First-principles data

crystal & space group & case & method & volume [Å³ per atom] & lab value \\
\hline
CuAl$_3$ & Cmmm, No. 65 & - & LDA & 14.2 & - \\
NaAu (sodium auride) & Fd$\bar{3}$m, No. 227 & - & AM05+SOC & 19.4 & - \\
SnW$_3$O$_8$ & Immm, No. 71 & - & GGA-PBEsol & 11.5 & - \\
cubic potassium tantalate & - & (001) plane strained biaxially by -1.2% & GGA-PBEsol & 12.5 & unstrained KTaO3 (Pm-3m): volume = 12.69 Å³/atom (298 K, diffraction) \\
ordered AlP$_{0.5}$As$_{0.5}$ & P$\bar{4}$m2, No. 115 & (001) plane strained biaxially by +4.5% & GGA-PBEsol & 22.5 & - \\
vacancy-ordered double perovskite cesium tellurium iodide & - & - & MACE-MPA-0 (machine-learned potential) & 49.6 & - \\
Mg3Sb2 & P-3m1 & - & GGA-PBEsol & 25.8 & volume = 26.18 Å³/atom (diffraction) \\
SrWS4 & I41/a & - & GGA-PBE & 27.0 & - \\
cubic calcium fluoride & - & (001) plane strained biaxially by -2% & GGA-PBEsol & 12.9 & unstrained CaF2 (Fm-3m): volume = 13.59 Å³/atom (diffraction) \\
ordered CdTe$_{0.5}$S$_{0.5}$ & P$\bar{4}$m2, No. 115 & - & GGA-PBEsol & 29.2 & - \\
BN & F-43m & - & PBE+D3(BJ) & 5.9 & volume = 5.91 Å³/atom (diffraction) \\
TaMo$_3$ & P4/mmm, No. 123 & - & GGA-PBEsol & 15.8 & - \\
CdO & Fm-3m & at 8 GPa & r²SCAN & 12.4 & CdO (Fm-3m) at ambient pressure: volume = 12.95 Å³/atom (diffraction) \\
AgReO$_4$ (silver perrhenate) & I4$_1$/a, No. 88 & - & r²SCAN & 13.9 & volume = 14.18 Å³/atom (297 K, diffraction) \\
ferroelectric lithium niobate & R3c, No. 161 & - & GGA-PBEsol & 10.5 & volume = 10.63 Å³/atom (293 K, diffraction) \\
dolomite CaMgC2O6 & R-3 & - & GGA-PBE & 11.0 & volume = 10.65 Å³/atom (diffraction) \\
BeCd3Te4 & P-43m & - & LDA & 29.6 & - \\
cubic barium fluoride & - & under uniaxial strain of -2.4% in the [001] direction & WC & 19.4 & unstrained BaF2 (Fm-3m): volume = 19.86 Å³/atom (diffraction) \\
zinc blende mercury telluride & - & - & PBEsol+D3(BJ) & 33.2 & volume = 33.70 Å³/atom (diffraction) \\
ZnSiN$_2$ (zinc silicon nitride) & P3m1, No. 156 & (10$\bar{1}$0) plane strained biaxially by +2% & PET-OMAD-S (machine-learned potential) & 10.7 & - \\
β-Sn & I41/amd & +4.5% biaxial strain in the (001) plane & GGA-PBE & 30.2 & unstrained Sn (I41/amd): volume = 27.06 Å³/atom (298 K, diffraction) \\
TaN (tantalum nitride) & P6$_3$mc, No. 186 & - & GGA-PBE & 13.2 & TaN (P6/mmm): volume = 11.31 Å³/atom (diffraction) \\
Y$_3$ScNi$_4$Bi$_4$ & P$\bar{4}$3m, No. 215 & - & GGA-PBEsol & 21.2 & - \\
rock salt scandium phosphide & Fm$\bar{3}$m, No. 225 & at 4 GPa & r²SCAN & 18.1 & ScP (Fm-3m) at ambient pressure: volume = 18.74 Å³/atom (diffraction) \\